## C<sub>20</sub>H<sub>18</sub>N<sub>4</sub> in P-1
r2SCAN+rVV10 results
E<sub>form</sub>: 0.02 eV/atom

## TiC<sub>2</sub>N<sub>6</sub>H<sub>12</sub>F<sub>6</sub> in C2/m
r2SCAN+rVV10 results
E<sub>form</sub>: -1.23 eV/atom

## AgSbSeS in P4/mmm
r2SCAN results
E<sub>form</sub>: -0.14 eV/atom

## Co<sub>4</sub>Ni<sub>5</sub> in I4/mmm
r2SCAN results
E<sub>form</sub>: 0.00 eV/atom

## Lu<sub>3</sub>CdN in Pm-3m
r2SCAN results
E<sub>form</sub>: -1.00 eV/atom

## Fe2RhAl4 in P2/m
r2SCAN results
E<sub>form</sub>: -0.45 eV/atom

## Cu<sub>3</sub>Se<sub>2</sub>Br in Cc
r2SCAN results
E<sub>form</sub>: -0.25 eV/atom

## TiIrBi in F-43m
r2SCAN results
E<sub>form</sub>: -0.56 eV/atom

## LaMnO<sub>3</sub> in P6<sub>3</sub>/mmc
r2SCAN+U results
E<sub>form</sub>: -2.90 eV/atom
expt.: LaMnO3 (Pnma): formation enthalpy = -1425 kJ/mol, or -2.954 eV/atom (298.15 K, experimental standard enthalpy)

## YSeCl in Pmmn
r2SCAN+rVV10 results
E<sub>form</sub>: -2.41 eV/atom

## Mg<sub>2</sub>Zn<sub>2</sub>Ga<sub>7</sub> in C2/m
r2SCAN results
E<sub>form</sub>: 0.01 eV/atom

## SrGaOsO6 in P312
r2SCAN results
E<sub>form</sub>: -1.85 eV/atom